First-principles data

| Compound | Symmetry | Case | Theory | Remark | Result | measured |
|---|---|---|---|---|---|---|
| Zr3AlN | #63 | uniaxial [001] strain of -1.5% | r²SCAN+D3(BJ) | - | N(E) within ~0.2 eV of EF 0.543 states/eV per atom; strain energy 2.801 meV atom⁻¹; σ_uniaxial (tensile > 0) -3.564 GPa | - |
| C12H14N2O2Te4 | #14 | - | rVV10 | without LO-TO splitting | top zone-centre optical mode 3037 1/cm | - |
| silicon(IV) oxide | #1 | uniaxial [100] strain of +1% | Tersoff (force field) | - | cell volume per atom 19 A^3/atom | unstrained SiO2 (P1): volume 14.74 Å³/atom (diffraction) |
| C10H10Cl6IN2P | #12 | - | r²SCAN+D4 | doubtful | mh* (harmonic average over directions) 2.014 mₑ | - |
| Cr3PtN | #115 | - | mBEEF | - | total magnetic moment per atom 0.0 μB/atom | - |
| BaLa2O4 | #63 | uniaxial [100] strain of +1.5% | PBEsol | - | CBM effective mass 0.77 mₑ | - |
| MgCdSeTe | R3m | +2% biaxial strain in the (10-10) plane | LDA | - | calculated minimum direct band gap 0.570 eV | - |
| Co6Mg3Al2Si | #71 | 3 GPa | HSEsol | - | N(E) within ~0.4 eV of EF 0.199 states/eV per atom | - |
| RuGaCl6 | #148 | - | PBEsol | - | lowest optical-branch frequency at the BZ center (negative for an imaginary mode) 105.3 1/cm | - |
| Sc5As4Se | #87 | - | PET-OMAD-S (machine-learned potential) | - | lowest optical-branch frequency at the BZ center (negative for an imaginary mode) 106.4 1/cm | - |
| BeZnSi2P4 | #40 | - | PET-MAD-S 1.6 (machine-learned potential) | - | Hill-averaged shear modulus GH 57.35 GPa; Hill Young's modulus EH 140.6 GPa; maximum phonon frequency at Γ (simulation cell) 627.0 1/cm; energy difference ΔE with respect to the I-4 ordered configuration 58.31 meV atom⁻¹; Hill-averaged Poisson ratio 0.225; longitudinal wave velocity of the polycrystalline aggregate 7.410 km/s | - |
| Na2InAlTe4 | #82 | - | WC | - | mh* (harmonic average over directions) 0.456 mₑ; Hill-averaged shear modulus GH 5.99 GPa; Hill Young's modulus EH 16.24 GPa; elastic stiffness constant C11 42.76 GPa; elastic stiffness constant C12 19.35 GPa | - |
| MgHf2Pt4Zn | #166 | uniaxial [0001] strain of -1.2% | MACE-MPA-0 (machine-learned potential) | - | cell volume per atom 17 A^3/atom | - |
| Co3CuInSb | #156 | - | SevenNet-l3i5 (machine-learned potential) | - | lowest optical-branch frequency at the BZ center (negative for an imaginary mode) 70.50 1/cm | - |
| NbMn2Fe | #123 | - | MS1 | - | N(E) within ~0.2 eV of EF 0.944 states/eV per atom; avg. Fermi velocity vF 3.019 10⁵ m/s; spin polarisation of the electronic states near the Fermi level 27.18 %; maximum site-projected spin moment 1.716 Bohr magnetons | - |
| SnC2N4 | #224 | - | PBEsol | without LO-TO splitting | top zone-centre optical mode 2389 1/cm | - |
| orthorhombic yttrium nickelate | - | - | PBEsol | - | cell volume per atom 10 A^3/atom | - |
| boron antimonide | #136 | - | MACE-MPA-0 (machine-learned potential) | - | cell volume per atom 20 A^3/atom | - |
| MgCd2Zn2O5 | P1 | -3% biaxial strain in the (001) plane | r2SCAN | - | cell volume per atom 13 A^3/atom | - |
| Ni5Cu3In4 | P3m1 | at 12 GPa | LDA | - | N(E) within ~0.4 eV of EF 0.514 states/eV per atom | - |
| BaHfSb2O8 | #164 | - | r2SCAN | - | CBM effective mass 0.44 mₑ | - |
| PdNi3Sn3 | #8 | - | PET-OMat-S (machine-learned potential) | without LO-TO splitting | top zone-centre optical mode 240 1/cm | - |
| Re2SSeTe2 | P3m1 | on the lattice of W2SSeTe2 | r²SCAN+rVV10 | - | mean nearest-neighbour distance 2.567 Å; mean Re-site bond distance (CN = 6) 2.579 Å | - |
| SiAs2O7 | #176 | - | HSE06 | - | a-axis lattice constant 4.867 Å; length of lattice vector c 12.63 Å; volumetric mass density 3.717 g/cc; mean nearest-neighbour distance 1.684 Å | - |